[DFT-PBEsol] ordered CdS0.4Se0.4Te0.2 (I-4m2): volume = 27.9 Å³/atom
[DFT (LDA)] RbCdCl3 (P6_3mc): volume = 26.5 Å³/atom; vs expt.: RbCdCl3 (Pnma): volume 26.90 Å³/atom (diffraction)
[PET-OMat-S (machine-learned potential)] CdSnO2Se (P4/mmm): volume = 18.3 Å³/atom
[PET-MAD-S 1.6 (machine-learned potential)] GaAl2N3 (Cm), under uniaxial strain of +2% in the [100] direction: volume = 10.9 Å³/atom
[DFT-PBEsol] sarcopside-type Ni3P2O8: volume = 10.4 Å³/atom; vs expt.: volume 10.65 Å³/atom (diffraction)
[DFT-PBEsol] Li2Ba2Cd3Sn3 (Cm) (remark: doubtful: the k-mesh, or the interpolation on it, may be too coarse): volume = 26.8 Å³/atom
[MACE-MPA-0 (machine-learned potential)] MgZn2O3 (P-3m1): volume = 10.0 Å³/atom
[rev-vdW-DF2] ordered Ge0.5Si2Sn0.5C2 (P3m1), under biaxial strain of +0.75% in the (0001) plane: volume = 13.6 Å³/atom